compound & space group & case & experimental value & theory & result \\
\hline
rhombohedral pentasilver orthoperiodate & R-3c, No. 167 & on the r2SCAN structure & band gap = 1.4 eV (optical) & CAM-B3LYP & calculated band gap 4.04 eV \\
C14 zirconium dialuminide & P63/mmc, No. 194 & - & formation enthalpy = -168.9 kJ/mol (C14 Laves, MgZn2 type (hP12), 298 K, solution calorimetry in liquid Al) & vdW-DF-cx & E_f -0.55 eV per atom \\